Relaxed structures from a DFT study of interstitial Co in MoS2 (R3m)

They can include metastable forms and reference structures, such as a clean host or a free molecule. Learned potentials proposed many of the starting structures, and made any amorphous part.

A periodic cell (CoMo16S32, charge +2, atomic moments summing to 2.9 μB), relaxed in r2SCAN+rVV10 with forces of up to 0.30 eV/Å left:
49
Lattice="6.3508 -3.6667 -6.1949 0 7.3333 -6.1949 6.3508 3.6667 6.1949" pbc="T T T"
Co 7.939 4.589 -9.209
S 6.312 3.646 -7.796
Mo 6.354 1.815 -6.255
Mo 4.75 4.593 -6.254
Mo 7.94 4.583 -6.257
S 6.378 -1.846 -4.701
S 4.767 0.919 -4.684
S 7.94 0.907 -4.699
S 3.181 3.669 -4.683
S 6.35 3.666 -4.707
S 9.53 3.666 -4.707
S 1.589 6.445 -4.7
S 4.756 6.423 -4.699
S 7.94 6.42 -4.707
S 11.124 6.423 -4.699
S 4.76 -0.913 -1.626
S 7.939 -0.868 -1.603
S 3.191 1.844 -1.62
S 6.35 1.855 -1.601
S 9.528 1.855 -1.601
S 1.588 4.581 -1.625
S 4.779 4.576 -1.6
S 7.939 4.587 -1.592
S 11.099 4.575 -1.6
S 3.215 7.312 -1.601
S 6.369 7.328 -1.6
S 9.509 7.328 -1.6
Mo 3.183 -0.003 -0.083
Mo 6.335 0.008 -0.061
Mo 9.545 0.008 -0.061
Mo 1.589 2.756 -0.084
Mo 3.175 5.482 -0.06
Mo 4.78 8.26 -0.059
Mo 7.94 2.749 -0.037
Mo 4.771 2.754 -0.04
Mo 11.109 2.753 -0.04
Mo 6.352 5.5 -0.037
Mo 9.528 5.5 -0.037
Mo 7.94 8.243 -0.038
S 3.151 1.821 1.494
S 6.351 1.83 1.51
S 9.528 1.83 1.51
S 4.761 4.585 1.511
S 7.94 4.583 1.521
S 6.348 7.336 1.512
S 7.939 2.735 4.577
S 4.767 2.753 4.569
S 6.337 5.51 4.575
Mo 6.347 3.663 6.112
